crystal & space group & system & theory & result & lab value \\
\hline
MgBeMn$_{2}$Te$_{4}$ & Cm & +1.5% uniaxial strain along [010] & SevenNet-l3i5 (machine-learned potential) & volume per atom 30 A^3/atom & - \\
cadmium selenide & Fm-3m & - & RPA@r2SCAN & formation energy from the elements -0.6 eV/atom & CdSe (α, P63mc): formation enthalpy = -142.6 kJ/mol, or -0.739 eV/atom (298.15 K, Knudsen/torsion effusion) \\
TlVS2O8 & C2/m & - & HSE06 hybrid DFT & calculated band gap 2.8 eV & - \\
VWS2Se2 & P-3m1 & - & HSE06+D3(BJ) & volume per atom 18 A^3/atom & - \\
GaAlBP3 & Imm2 & on the lattice of InAlBP3 & BLYP & reciprocal of the direction-averaged inverse hole effective mass 0.274 m_0 & - \\
ZnCrSi$_{4}$O$_{10}$ & P4/ncc & - & HSE06 hybrid DFT & formation energy from the elements -2.6 eV/atom & - \\
In$_{4}$AsSb$_{3}$ & R3m & - & PET-OMat-S (machine-learned potential) & volume per atom 35 A^3/atom & - \\
chalcopyrite CuBSe2 & I-42d & - & DFT (PBEsol) & formation energy from the elements -0.1 eV/atom & - \\
PdPt$_{4}$Ni$_{3}$ & I4/mmm & +1% biaxial strain in the (110) plane & r2SCAN meta-GGA & net spin moment 0.6 μB/atom & - \\
nickel monosilicide & Pmmn & - & PET-MAD-S 1.6 (machine-learned potential) & volume per atom 11 A^3/atom & NiSi (Pnma): volume = 12.09 Å³/atom (diffraction) \\
Li$_{2}$CaPbCl$_{6}$ & R3 & +3% uniaxial strain along [0001] & PBE0 & calculated smallest direct gap 6.087 eV & - \\
Zr$_{2}$PtS$_{4}$Se$_{2}$ & Cm & - & HSE06+D3(BJ) & calculated smallest direct gap 1.611 eV & - \\
InMn$_{2}$Rh$_{3}$ & P4/mmm & -1.6% uniaxial strain along [001] & DFT (PBEsol) & E(ε) − E(0) 1.988 meV/atom; tension-positive uniaxial stress -2.685 GPa & - \\
MnCo$_{2}$Ni$_{4}$Pt & Fmm2 & - & r2SCAN meta-GGA & net spin moment 1.3 μB/atom & - \\
K$_{3}$Rb$_{3}$H$_{4}$F$_{2}$ & C2 & - & DFT (PBEsol) & bulk elastic modulus 17 GPa & - \\
Ti$_{2}$TaMoC$_{3}$ & P-1 & P-1 order with 80% unlike pairs & WC & electronic density of states near the Fermi level (within about 0.4 eV) 0.435 states/eV per atom & - \\